DFT results

Crystal & Space group & Case & expt. & Functional & Atomic volume [Å3/atom] \\
\hline
BaW₂O₆ & C2/m & - & - & DFT-PBEsol & 15 \\
LiTlSSe & I212121 & - & - & DFT-PBEsol & 25 \\
1T-TiTe₂ & P3̄m1 & +1.5% uniaxial strain parallel to [11̄00] & unstrained TiTe2 (P-3m1): volume = 26.76 Å³/atom (diffraction) & r2SCAN+D3(BJ) & 27 \\
La₂Cu₂GeGa & P6̄m2 & - & - & PET-OMat-S (machine-learned potential) & 22 \\